Calculated properties

[r2SCAN+rVV10] ScBaSbS in P4/nmm, no. 129: atomic volume = 28.6 A^3/atom
[DFT (r2SCAN)] ScBi3O6 in R-3, no. 148: calculated density = 7.95 g/cm3, E_hull (compound itself excluded from the hull) = 59 meV atom⁻¹, cohesive energy (E_coh) = 4.66 eV atom⁻¹
[DFT (r2SCAN)] 2H-CuYO2 in P63/mmc, no. 194: atomic volume = 15.3 A^3/atom
[r2SCAN+rVV10] PbSn2S2O24Se4 in P-1, no. 2: magnetic moment per atom = 0.00 μB per atom
[r2SCAN+rVV10] Cd6Te5S in P-421m, no. 113: calculated density = 5.67 g/cm3, E_hull (compound itself excluded from the hull) = 13 meV atom⁻¹, cohesive energy (E_coh) = 2.51 eV atom⁻¹
[r2SCAN+rVV10] SnAg2BaS4 in I222, no. 23: bulk modulus B0 = 43 GPa
[DFT (r2SCAN)] ZrOs2Si in Fm-3m, no. 225: modulus of rigidity = 110 GPa, modulus of elasticity in tension = 288 GPa
[SCAN] AlInCd4Mg12Tl2Se18 in Pm, no. 6: atomic volume = 27.0 A^3/atom
[r2SCAN+rVV10] BiRhSb in P21/c, no. 14, (001) surface plane: surface energy = 1.08 J/m^2
[DFT (r2SCAN)] GeWO4 in Pnna, no. 52: atomic volume = 13.1 A^3/atom
[r2SCAN+rVV10] RbZr2OTeSe in P4/mmm: bulk modulus B0 = 48 GPa
[DFT (r2SCAN)] FeNiSi in Pnma: magnetic moment per atom = 0.00 μB per atom
[DFT (PBEsol)] Bi7BeCuPd15 in P1, no. 1, compare: mixture: volume calculated with the PBEsol functional = 17.41 A^3/atom, PBEsol formation enthalpy ΔHf at 0 K = -0.248 eV atom⁻¹
[r2SCAN+rVV10] FeRb8Sb7S16 in C2, no. 5: bulk modulus B0 = 18 GPa
[DFT (r2SCAN)] InSiO6As in C2, no. 5: modulus of rigidity = 44 GPa, modulus of elasticity in tension = 111 GPa
[DD-r2SCANH with spin-orbit coupling] BiBO3 in R-3c, no. 167: calculated E_gap = 3.74 eV
[DFT (r2SCAN)] VCuS3 in Pnma, no. 62: calculated direct band gap = 0.18 eV
[DFT (r2SCAN)] Ni3Co in P63/mmc, no. 194, (0001) surface plane (remark: on (0001), next to Co and Ni): DFT-r2SCAN energy of side-by-side H2S dissociation products = -1.73 eV
[r2SCAN+rVV10] VPdTe2 in Pmna, no. 53: exfoliation energy (E_exf) = 25.2 meV Å⁻²
[r2SCAN+D3] Hf18Te17 in P4mm: calculated density = 10.07 g/cm3, E_hull (compound itself excluded from the hull) = 53 meV atom⁻¹, Fermi-level density of states = 0.72 per eV per atom
[hybrid DFT (HSE06)] α-TeO2: E_form = -0.93 eV atom⁻¹; vs expt.: formation enthalpy -322.7 kJ/mol
[hybrid DFT (HSE06)] Cr2Ge3O12 in P21/c, no. 14: calculated E_gap = 1.71 eV
[DFT (r2SCAN)] WLa2O6 in C2/c, no. 15: bulk modulus B0 = 103 GPa
[DFT (r2SCAN)] Li2Ta7C6N2 in P-3m1: E_form = -0.78 eV atom⁻¹
[HSE06 (on a learned potential's structures, which DFT didn't relax again where its forces were small, with any size correction from that potential's own relaxations, and in HSE06's lattice)] Hf3Sc4O12 in R-3, no. 148, ion: Cu, by: interstitial, directions: 1: lowest barrier to long-range interstitial Cu migration with the HSE06 hybrid functional = 0.68 eV
[a learned potential, on a structure that the potential relaxed and DFT didn't] Mo3K3O11H in Pc, no. 7: MLIP-relaxed volume (no DFT relaxation) = 16.64 A^3/atom, energy of formation ΔEf from a machine-learned interatomic potential at the geometry optimized with that potential rather than DFT = -2.025 eV atom⁻¹, MLIP energy above competing phases (MLIP-relaxed structure, no DFT relaxation) = 64 meV atom⁻¹
[r2SCAN+rVV10] In2GeTeSe in P3m1, no. 156: calculated density = 5.51 g/cm3, E_hull (compound itself excluded from the hull) = 30 meV atom⁻¹, cohesive energy (E_coh) = 3.31 eV atom⁻¹
[DFT (r2SCAN)] RuMo15W16 in Cm, no. 8: calculated density = 14.79 g/cm3, E_hull (compound itself excluded from the hull) = 34 meV atom⁻¹, cohesive energy (E_coh) = 6.80 eV atom⁻¹, Fermi-level density of states = 0.63 per eV per atom
[DFT (r2SCAN)] elpasolite LaNaCs2F6: E_form = -3.54 eV atom⁻¹
[DFT (r2SCAN)] ScGaB2O6 in R-3, no. 148: E_form = -2.81 eV atom⁻¹
[r2SCAN+rVV10] MoTeSe in C2/m, no. 12: bulk modulus B0 = 43 GPa
[r2SCAN+rVV10] Cd2GeTe4 in I-4, no. 82, neutral Va(Ge) center: net magnetic moment of the vacancy supercell relative to the pristine supercell = 0.00 μB